Calculated properties

Calculations on cubic Sn<sub>3</sub>As<sub>4</sub> (space group P-43m) (under 3 GPa) with r2SCAN meta-GGA yield a lowest optical-branch frequency at the BZ center (negative for an imaginary mode) of 58.24 1/cm. In experiments on NbS2 (P-3m1), a = 3.42, c = 5.938 Å (film, 293 K, synchrotron powder XRD). In experiments on NbS2 (phase not stated), the density is 4.4 g/cm³. Calculations on 1T-niobium disulphide with r2SCAN+D3(BJ) yield an a of 3.365 Å, a lattice constant c of 5.866 Å, a mass density of 4.533 g cm⁻³, an average nearest-neighbor distance ⟨d<sub>NN</sub>⟩ of 2.471 Å, a distance from niobium to the closest atom in its first coordination shell of 2.471 Å and a longest Nb bond length in the first coordination shell of 2.471 Å. With DFT (PBEsol), we obtain for rhombohedral PtAg<sub>4</sub> (space group R-3m) a mass density of 12.88 g cm⁻³, an average nearest-neighbor distance ⟨d<sub>NN</sub>⟩ of 2.817 Å, an a of 2.817 Å, a lattice constant c of 35.24 Å and an average nearest-neighbor distance at the 12-coordinate Pt site of 2.826 Å. Calculations on cubic Mn<sub>7</sub>Si (space group Fm-3m) with PET-OMat-S (machine-learned potential) yield a K<sub>0</sub> of 116 GPa. With r2SCAN meta-GGA, we obtain for orthorhombic InCu<sub>2</sub>BSe<sub>4</sub> (space group Ama2) a ΔE<sub>f</sub> of -0.3 eV per atom. Calculations on La2AlO2 (space group I4/mmm) (on the lattice of La2InO2) with r2SCAN meta-GGA yield a density of states N(E) averaged over approximately E<sub>F</sub> ± 0.2 eV of 0.935 states/eV per atom. With OFR2, we obtain for tetragonal AlRu<sub>5</sub>Mo<sub>4</sub> (space group P4/mmm) (+0.75% [100]/[001] shear strain) a density of states N(E) averaged over approximately E<sub>F</sub> ± 0.2 eV of 0.969 states/eV per atom. Calculations on Nb5B6 (space group Cmmm) (-0.5% biaxial strain in the (001) plane) with r2SCAN meta-GGA yield a longest Nb bond length in the first coordination shell of 2.565 Å and an out-of-plane strain ε<sub>⊥</sub> for the (001) orientation of 0.331 %.